First-principles data

At the DFT-r2SCAN level, InRhPdZn (space group F-43m) (lattice fixed to that of CdRhPdZn) shows a lowest zone-center optical phonon frequency (negative if imaginary) of 143.0 cm^-1. At the DFT-PBEsol level, Na2Rb2SSe (space group P4mm) (remark: doubtful: two programs disagree under PBEsol) shows a lowest zone-center optical phonon frequency (negative if imaginary) of -79.31 cm^-1. According to N12, YCuMnGe2 (space group I-4m2) has a formation enthalpy of -0.5 eV/atom. At the SCAN+rVV10 level, Hf2TaIn (space group P4/mmm) shows a formation enthalpy of -0.2 eV/atom. At the WC level, In2AlP3 (space group P-3m1) (under biaxial strain of -2% in the (0001) plane) shows a calculated E_g of 0.0 eV. At the DFT-PBEsol level, TiSi3Ge4 (space group Pm) shows a N(E) within ~0.2 eV of E_F of 0.448 states/eV per atom. According to DFT-r2SCAN, BaCaHf2O6 (space group Imm2) (lattice fixed to that of SrCaHf2O6) has an average nearest-neighbor distance ⟨d_NN⟩ of 2.139 Å and an average Ba-site bond length (5 nearest neighbors) of 2.691 Å. According to DFT-PBEsol, LaScNi2Ga2 (space group C2/m) has a N(E) within ~0.4 eV of E_F of 0.780 states/eV per atom. According to PET-OMAD-S (machine-learned potential), B2AsSb (space group R3m) has a V/N of 16 Å^3/atom. At the Stillinger-Weber (force field) level, wurtzite GaN (space group P63mc) (+4.5% shear strain between [1-100] and [11-20]) (remark: without LO-TO splitting) shows a highest phonon wavenumber at q = 0 (without LO–TO splitting) of 867 cm^-1. In experiments on unstrained GaN (P63mc), the highest zone-centre phonon is 692 cm⁻¹ (300 K, inelastic x-ray scattering). According to DFT-r2SCAN, Ba2MgH6 (space group Fm-3m) has a calculated E_g of 2.9 eV. At the DFT-PBEsol level, lead(II) oxide (space group P6_3/mmc) (lattice fixed to that of BaO) shows a lowest zone-center optical phonon frequency (negative if imaginary) of -202.4 cm^-1. According to DFT (LDA), Ag2CdSiSe3Te (space group Cm) (under biaxial strain of -3% in the (100) plane) (remark: doubtful: the gap is so narrow that the bands may be crossed or inverted) has a calculated E_g of 0.1 eV. According to r²SCAN+D3(BJ), TiMoReS6 (space group Cm) (P = 1.5 GPa) has a N(E) within ~0.2 eV of E_F of 0.173 states/eV per atom. According to DFT (LDA), In2AlAs2N (space group Imm2) has a formation enthalpy of -0.3 eV/atom. According to PBEsol+DMFT, BaRhIrSn2 (space group I-4m2) has a largest local d moment surviving at long times in the paramagnet of 0.044 μB, a largest instantaneous d-shell magnetic moment of 1.137 μB and a ratio of the quasiparticle effective mass to the band mass of 1.045. At the DFT-r2SCAN level, Y3Zn2Ga (space group P4/mmm) shows a phonon-limited basal-plane resistivity at room temperature of 44.48 μΩ-cm, a c-axis electron-phonon resistivity at room temperature of 49.10 μΩ-cm, a total EPC strength λ of 0.477 and an electronic mean free path at room temperature of 4.343 nm. According to DFT-r2SCAN, YBiCu2O4 (space group P-3m1) (1 + 1 superlattice) has a conduction-band effective mass of 0.63 mₑ. At the DFT-r2SCAN level, MgHg2ZnSe4 (space group R3m) shows a lowest zone-center optical phonon frequency (negative if imaginary) of 19.54 cm^-1. At the vdW-DF2 level, CsRbAg2S2 (space group P4mm) shows a Voigt–Reuss–Hill shear modulus of 8.11 GPa, an isotropic Young's modulus in the Voigt–Reuss–Hill (VRH) scheme of 21.80 GPa, an elastic stiffness c11 of 34.29 GPa, an elastic stiffness c12 of 18.06 GPa and an elastic stiffness c13 of 18.53 GPa. According to MACE-MPA-0 (machine-learned potential), HfTiMoCo (space group P4mm) has a V/N of 16 Å^3/atom. At the SOGGA11 level, Sc2ZnO4 (space group R3m) shows a V/N of 13 Å^3/atom. According to r²SCAN+D3(BJ), KSnFI2 (space group P2_1/m) (under biaxial strain of +3% in the (001) plane) has a unit cell dimension a of 8.509 Å, a b-axis lattice constant of 4.622 Å, a unit cell dimension c of 8.897 Å, a crystal density of 4.369 g/cm³, an average nearest-neighbor distance ⟨d_NN⟩ of 2.655 Å and a shortest I–neighbor distance in the first coordination shell of 3.174 Å. According to DFT-r2SCAN, NaGeAs (space group P6_3mc) (lattice fixed to that of NaGeP) has a calculated E_g of 0.8 eV.